First-principles data

Task: estimate the B3LYP result for Mg7Si4O14(OH)2 in C2, #5.
Answer: calculated band gap 6.73 eV

Task: estimate the PBE+D3 result for GdCOB (Ca4GdO(BO3)3) in Cm, #8.
Answer: E_f -3.06 eV/atom

Q: What does PBE0 give for kyawthuite (bismuth antimonate)?
A: The volume per atom is 13.2 Å³/atom.
Measurements on it find a volume of 12.86 Å³/atom (293 K, diffraction).

Task: estimate the BLYP result for CrOCl in Pmmn (remark: it relaxed far from the starting structure).
Answer: volume per atom 29.0 Å³/atom

Task: estimate the r²SCANh result for Sr2SnS3F2 in Pnma, #62.
Answer: E_f -2.45 eV/atom

Q: What does HSE06 give for Ag7PbP3S12 in P2_1/c, #14 (remark: it relaxed far from the starting structure)?
A: The volume per atom is 22.8 Å³/atom.
As measured, Ag7PbP3S12 (P21/c) has a volume of 21.37 Å³/atom (293 K, diffraction).

Q: What does PBE give for AlB2-type vanadium diboride?
A: The magnetic moment per atom is 0.00 Bohr magnetons per atom.

Q: What does r²SCAN+D4 give for La3Ni in Pnma, #62?
A: The magnetic moment per atom is 0.00 Bohr magnetons per atom.